{"formula": "NbSSe", "case": "two-dimensional crystal", "xc": "rSCAN", "remark": "doubtful", "WF [eV]": 5.8}
{"formula": "MoReSe₄", "sg": "Cm", "case": "in the MoReTe₄ lattice", "xc": "r2SCAN+rVV10", "DOS near E_F (about ±0.2 eV) [states/eV per atom]": 0.449}
{"formula": "LiMg₂Mn₃O₈", "sg": "R3m", "case": "-3.6% (0001) biaxial strain, out-of-plane dimension fixed", "xc": "DFT (PBEsol)", "DOS near E_F (about ±0.4 eV) [states/eV per atom]": 0.180, "largest local magnetic moment (spin contribution) [Bohr magnetons]": 2.448, "elastic strain energy [meV atom⁻¹]": 34.14, "direction-averaged in-plane stress σ_ip (positive for tension) [GPa]": -16.12}
{"formula": "orthorhombic lithium indium sulfide", "xc": "r2SCAN meta-GGA", "remark": "without LO-TO splitting", "highest Γ-point phonon frequency [cm^-1]": 380, "expt.": "highest zone-centre phonon 400.4 cm⁻¹ (single crystal, polarized infrared reflectivity fit)"}
{"formula": "PbGe₇", "sg": "P3m1", "xc": "optB86b-vdW", "volume [Å3/atom]": 26}
{"formula": "ordered PbMnP₀.₅As₀.₅", "sg": "Pmm2", "xc": "MACE-MPA-0 (machine-learned potential)", "remark": "doubtful: it relaxed to a cell whose proportions differ from the given one's by over 8%", "frequency of the lowest Γ-point optical mode (negative values denote imaginary frequencies) [cm^-1]": 30.95}
{"formula": "Sr2MnFeO6", "sg": "P4/mmm", "case": "-0.75% biaxial strain in the (001) plane", "xc": "SevenNet-l3i5 (machine-learned potential)", "volume [Å3/atom]": 12}
{"formula": "RbCdBr₃ (rubidium cadmium bromide)", "sg": "Pm-3m", "xc": "WC", "hole effective mass m_h* harmonically averaged over directions [m_0]": 0.474}
{"formula": "RuCuAl", "sg": "F-43m", "case": "+3% (111) biaxial strain, out-of-plane dimension fixed", "xc": "RPBE", "remark": "doubtful", "direction-averaged in-plane stress σ_ip (positive for tension) [GPa]": 7.281}
{"formula": "ordered InSe₀.₅S₀.₅", "sg": "R3m", "case": "shear strain of +1.12% between the [1-100] and [0001] directions", "xc": "DFT-LDA", "remark": "without LO-TO splitting", "highest Γ-point phonon frequency [cm^-1]": 271}
{"formula": "CaF2-type nickel disilicide", "case": "(001) plane strained biaxially by +0.75%", "xc": "MACE-MPA-0 (machine-learned potential)", "remark": "without LO-TO splitting", "highest Γ-point phonon frequency [cm^-1]": 275}
{"formula": "zinc-blende Si₀.₅Ge₀.₅", "xc": "HSE06 hybrid DFT", "calculated energy band gap [eV]": 1.1, "expt.": "Si0.5Ge0.5 (alloy, amorphous): optical gap 1.45 eV (film, hydrogenated a-Si,Ge:H, about 50 at.% Ge, glow discharge, Tauc plot)"}
{"formula": "Ag2Cu3NiSn2", "sg": "Pm", "case": "-2.4% biaxial strain in the (001) plane", "xc": "PET-OMat-S (machine-learned potential)", "elastic strain energy [meV atom⁻¹]": 3.777, "direction-averaged in-plane stress σ_ip (positive for tension) [GPa]": -1.516}
{"formula": "HfTiS4", "sg": "P-4m2", "xc": "HSE06 hybrid DFT", "calculated energy band gap [eV]": 1.0}
{"formula": "Co₅Pd", "sg": "Amm2", "case": "+3% (001) biaxial strain, out-of-plane dimension fixed", "xc": "AM05", "magnetization M [μB/atom]": 1.5}
{"formula": "wurtzite GaAs", "sg": "P63mc", "case": "+1.5% uniaxial strain along [0001], other dimensions held", "xc": "GW (G0W0 from PBE)", "calculated minimum direct band gap [eV]": 0.973, "expt.": "unstrained GaAs (sphalerite, F-43m): band gap 1.43 eV (at Γ)"}
{"formula": "SrTe₂", "sg": "I4/mcm", "xc": "DFT (PBEsol)", "elastic stiffness c44 [GPa]": 21.82, "ν_VRH": 0.259, "polycrystalline longitudinal sound velocity [km s⁻¹]": 3.388, "transverse sound velocity v_t of the polycrystalline aggregate [km s⁻¹]": 1.932, "Debye temperature Θ_D from the average sound velocity [K]": 198.4}
{"formula": "TaWMoP₃", "sg": "Amm2", "xc": "DFT-LDA", "DOS near E_F (about ±0.2 eV) [states/eV per atom]": 0.438}
{"formula": "cubic CsGeI3", "sg": "Pm-3m", "xc": "r2SCAN+D3(BJ)", "calculated energy band gap [eV]": 0.5, "expt.": "CsGeI3 (R3m): band gap 1.63 eV"}
{"formula": "Pb₃HfZr₂O₉", "sg": "P4/mmm", "case": "in the Ba₃HfZr₂O₉ lattice", "xc": "DFT (PBE)", "average nearest-neighbor distance ⟨d_NN⟩ [angstrom]": 2.282, "mean distance between the lead site and the 12 closest atoms [angstrom]": 2.987}
{"formula": "Ga₅AlP₃As₃", "sg": "Pmm2", "xc": "PET-OMat-S (machine-learned potential)", "Voigt–Reuss–Hill shear modulus [GPa]": 43.41, "E_VRH [GPa]": 107.5}
{"formula": "PtFe", "sg": "C2/m", "xc": "PET-OMat-S (machine-learned potential)", "ΔH_f [eV atom⁻¹]": -0.2, "expt.": "PtFe (P4/mmm): formation enthalpy -45.9 kJ/mol (give or take 0.02)"}
{"formula": "BP", "sg": "P-6m2", "xc": "SevenNet-l3i5 (machine-learned potential)", "remark": "doubtful: it includes the strain energy of another functional's geometry", "structural energy difference relative to the P63/mmc form [meV atom⁻¹]": 45.87}
{"formula": "SnPtS4", "case": "sheet, +1% biaxial strain in its plane", "xc": "DFT (PBE)", "calculated energy band gap [eV]": 1.3}
{"formula": "ZnSiN₂ (zinc silicon nitride)", "sg": "P3m1", "case": "-1% axial strain in the [0001] direction", "xc": "DFT (PBEsol)", "average Poisson strain [%]": 0.214}
{"formula": "Fe₆Ga₂C", "sg": "P4/mmm", "xc": "WC", "magnetization M [μB/atom]": 1.1}
{"formula": "MoMnB₂", "sg": "I4₁md", "xc": "DFT (PBEsol)", "remark": "doubtful: it includes the strain energy of another functional's geometry", "ΔH_f [eV atom⁻¹]": -0.5}
{"formula": "Ti₂CSi", "sg": "Pmmn", "xc": "PET-OMAD-S (machine-learned potential)", "volume [Å3/atom]": 13}
{"formula": "ordered In₀.₇₅Al₀.₂₅P₀.₇₅As₀.₂₅", "sg": "P3m1", "xc": "PET-MAD-S 1.6 (machine-learned potential)", "volume [Å3/atom]": 25}
{"formula": "Sn2GeSi", "sg": "P3m1", "case": "-0.75% biaxial strain in the (0001) plane", "xc": "DFT (PBEsol)", "volume [Å3/atom]": 27}
{"formula": "NaLi₂F₃", "sg": "P2/m", "case": "(010) plane strained biaxially by -1%", "xc": "PET-MAD-S 1.6 (machine-learned potential)", "volume [Å3/atom]": 9}
{"formula": "B₃Al₃P₅As", "sg": "Pmm2", "xc": "r2SCAN meta-GGA", "remark": "doubtful", "CBM effective mass [m_0]": 0.42}